Simulation summary

In experiments on Sc2Si2O7 (C2/m) at ambient pressure, the volume is 11.47 Å³/atom (diffraction). thortveitite (scandium disilicate) (under 10 GPa) was studied in r2SCAN meta-GGA, where its average volume per atom equals 11 Å^3/atom. Within r2SCAN meta-GGA, the Nb-Ir-Al compound NbIr$_{2}$Al (Fm-3m) is found to have an average volume per atom of 15 Å^3/atom. Within HSE12, TiZr$_{2}$C$_{2}$ (titanium zirconium carbide) (Immm) (biaxially strained by +1% in the (001) plane) is found to have an average volume per atom of 14 Å^3/atom. HfNi$_{2}$Si$_{2}$ (hafnium nickel silicide) (I4/mmm) was studied in GGA-PBEsol, where its average volume per atom equals 13 Å^3/atom. the Y-Cu-In compound Y$_{5}$CuIn$_{4}$ (P4/mmm) was studied in PET-OMat-S (machine-learned potential), where its average volume per atom equals 26 Å^3/atom. Within GGA-PBEsol, CrRu2 (C2/m) (+2.4% biaxial strain in the (001) plane) is found to have an average volume per atom of 13 Å^3/atom. Cd$_{4}$SnSe$_{2}$Te$_{3}$ (Imm2) was studied in r2SCAN meta-GGA, where its average volume per atom equals 27 Å^3/atom. Within r2SCAN meta-GGA, Sc$_{5}$AgS$_{8}$ (scandium silver sulfide) (F-43m) (biaxially strained by +0.5% in the (111) plane) is found to have an average volume per atom of 22 Å^3/atom. Within PET-OMat-S (machine-learned potential), the Fe-Co compound FeCo$_{7}$ (P4/mmm) is found to have an average volume per atom of 11 Å^3/atom. Within HSE06 hybrid DFT, Pd$_{2}$PtC$_{2}$ (palladium platinum carbide) (C2) is found to have an average volume per atom of 12 Å^3/atom. CoCuSb (cobalt copper antimonide) (F-43m) was studied in GGA-PBEsol, where its average volume per atom equals 16 Å^3/atom. Within PET-OMAD-S (machine-learned potential), LaBi$_{3}$Mo$_{4}$N$_{12}$ (lanthanum bismuth molybdenum nitride) (C2) is found to have an average volume per atom of 16 Å^3/atom. In the lab, MgCO3 (R-3c) shows a volume of 9.30 Å³/atom (diffraction). magnesite (magnesium carbonate) (R-3c) was studied in PET-MAD-S 1.6 (machine-learned potential), where its average volume per atom equals 9 Å^3/atom. When TiO2 (P42/mnm) is measured, the volume is 10.38 Å³/atom (diffraction). Within r2SCAN meta-GGA, rutile (titanium dioxide) is found to have an average volume per atom of 10 Å^3/atom. the Fe-Co compound Fe$_{6}$Co (R-3m) (under 1.5 GPa) was studied in MEAM (force field), where its average volume per atom equals 12 Å^3/atom. In experiments on MgTe (P63mc), the volume is 33.00 Å³/atom (diffraction). Within DFT-LDA, rock-salt magnesium telluride is found to have an average volume per atom of 25 Å^3/atom. Within SevenNet-l3i5 (machine-learned potential), ordered Mg$_{0.25}$Cd$_{0.75}$S (R-3m) is found to have an average volume per atom of 20 Å^3/atom. Within optPBE-vdW, PdGeS (Pca21) (-0.75% biaxial strain in the (010) plane) is found to have an average volume per atom of 18 Å^3/atom. Within r2SCAN meta-GGA, the Zn-Pd compound ZnPd$_{3}$ (P6$_{3}$/mmc) is found to have an average volume per atom of 15 Å^3/atom. Measurements on NbC (Fm-3m) find a volume of 11.16 Å³/atom (diffraction). Within SCAN, rock-salt niobium carbide is found to have an average volume per atom of 11 Å^3/atom. WNbSeTe$_{3}$ (P3m1) was studied in r²SCAN+rVV10, where its average volume per atom equals 25 Å^3/atom. the Mn-Al compound Mn$_{2}$Al (I4/mmm) (biaxially strained by +1% in the (110) plane) was studied in r2SCAN meta-GGA, where its average volume per atom equals 11 Å^3/atom. HfNi$_{4}$S$_{4}$ (hafnium nickel sulfide) (I-42m) was studied in HSE06 hybrid DFT, where its average volume per atom equals 16 Å^3/atom. ZrNbNi$_{2}$Si$_{4}$ (zirconium niobium nickel silicide) (P4mm) was studied in PET-OMat-S (machine-learned potential), where its average volume per atom equals 15 Å^3/atom.